In the lab, unstrained CdS (F-43m) shows a volume of 24.81 Å³/atom (diffraction). CdS (cadmium sulphide) in #186 (ε_[0001] = +1.5%, uniaxial) was studied in MACE-MPA-0 (machine-learned potential), where its V/N equals 26.5 Å³/atom.
Within DFT-PBE, ordered ReS1.5Te0.5 in #156 (at the lattice parameters of Nb2S3Te) is found to have a mean density of states in a window of roughly ±0.2 eV centred on EF of 0.864 states/eV per atom.
Within PBEsol+D3(BJ), c-sodium thioantimonate (pressure: 0.5 GPa) is found to have a hole conductivity effective mass (directional harmonic mean) of 0.913 m_0.
When Na3PS4 (P-421c) at ambient pressure is measured, the band gap is 4.05 eV (powder, UV-vis diffuse reflectance). Na3PS4 (sodium thiophosphate) in #114 (pressure: 6 GPa) was studied in HSE06@PBE, where its computed band gap equals 2.98 eV.
CuAu-I ordered Ga0.5In0.5As in #115 ((001) in-plane biaxial strain of +0.5%) was studied in PET-OMat-S (machine-learned potential) (remark: without LO-TO splitting), where its highest phonon wavenumber at q = 0 (without LO–TO splitting) equals 226 cm-1.
Experimentally, CdIn2O4 (Fd-3m) has a volume of 13.75 Å³/atom (diffraction). Within PET-MAD-S 1.6 (machine-learned potential), spinel cadmium indate in #227 is found to have a V/N of 13.9 Å³/atom.
Within DFT-PBEsol, AlCuAgCo in #119 ((001) in-plane biaxial strain of +2%) is found to have a length of lattice vector a of 3.732 Å, a lattice parameter c of 7.543 Å, a density of 8.133 g/cm^3, a mean nearest-neighbour distance of 2.639 Å, a shortest Ag nearest-neighbour distance of 2.639 Å and a d_max from Ag to its first coordination shell of 2.653 Å.
GeSiO4 in Imm2 (at 2.5 GPa) was studied in PET-MAD-S 1.6 (machine-learned potential), where its V/N equals 17.5 Å³/atom.
Within DFT (LDA), VCrO3 in #161 (+3% [1-100]/[11-20] shear strain) is found to have a mean density of states in a window of roughly ±0.2 eV centred on EF of 0.507 states/eV per atom, a spin polarization P close to the Fermi level of -99.99 % and a maximum site-projected spin moment of 2.248 μ_B.
In the lab, AuAl2 (Fm-3m) at ambient pressure shows a band gap of 0 eV (a metal, no gap). purple plague (AuAl2) (pressure: 10 GPa) was studied in DFT-r2SCAN, where its computed band gap equals 0.00 eV.
Within DFT (LDA), TlAgSe in #62 (remark: doubtful: the gap is so narrow that the bands may be inverted) is found to have a hole conductivity effective mass (directional harmonic mean) of 0.570 m_0.
Nb2CsN6 in #227 (pressure: 7.5 GPa) was studied in MACE-MPA-0 (machine-learned potential), where its V/N equals 16.6 Å³/atom.